Computed values

| compound | space group | case | lab value | method | remark | result |
|---|---|---|---|---|---|---|
| W2MoTe2SSe3 | - | two-dimensional structure | - | GGA-PBEsol | - | m_h* (harmonic average over directions) 0.546 m_0 |
| TaSSe | P-6m2 | - | - | PBE+D3(BJ) | - | DOS within ~0.2 eV of E_F 0.789 states/eV per atom |
| palladium monoselenide (PdSe) | P6_3/mmc | - | PdSe (P42/mbc): volume 19.50 Å³/atom (153 K, diffraction) | GGA-PBEsol | - | atomic volume 17.9 Å³/atom |
| In2GaYN4 (indium gallium yttrium nitride) | P3m1 | - | - | PET-MAD-S 1.6 (machine-learned potential) | without LO-TO splitting | maximum zone-center phonon frequency (no LO-TO splitting) 723 cm^-1 |
| hcp Cu | P63/mmc | - | Cu (Fm-3m): Poisson's ratio 0.343 (rolled), longitudinal speed of sound 4660 m/s (sheet, grade M-1, acoustic wave velocities), transverse speed of sound 2.33 km/s (annealed) | GGA-PBEsol | - | elastic stiffness constant C13 102.0 GPa; elastic stiffness constant C33 292.8 GPa; elastic stiffness constant C44 48.28 GPa; ν_H 0.345; longitudinal acoustic velocity (polycrystalline average) 5.102 km/s; transverse sound velocity v_t of the polycrystalline aggregate 2.483 km/s |
| Hf3NbC4 | Pm-3m | - | - | MACE-MPA-0 (machine-learned potential) | - | atomic volume 12.3 Å³/atom |
| Hf3Nb4C3N4 | Cm | -1% uniaxial strain along [010] | - | r²SCAN | - | DOS within ~0.4 eV of E_F 0.312 states/eV per atom; strain-induced change in total energy 1.734 meV per atom; applied uniaxial stress (σ > 0 for tension) -4.634 GPa |
| CoAgInSb | Pmn21 | - | - | GGA-PBEsol | - | DOS within ~0.2 eV of E_F 0.623 states/eV per atom; DOS spin polarization near E_F -18.73 %; max. atomic spin moment m_s 0.525 μB |
| CuIn | Pm-3m | - | - | r²SCAN | - | DOS within ~0.2 eV of E_F 0.378 states/eV per atom; ΔE relative to P4/mmm 8.83 meV per atom |
| MgZnO2 (magnesium zinc oxide) | Ima2 | +1.5% uniaxial strain along [010] | - | GGA-PBEsol | - | electron band mass 0.25 m_0 |
| Sn2AsBr | Amm2 | at 1.5 GPa | - | rVV10 | - | mean carrier speed at the Fermi energy 4.208 10⁵ m/s |
| PbHf3C3Sn | P3m1 | at 6 GPa | - | AM05 | - | DOS within ~0.2 eV of E_F 0.218 states/eV per atom |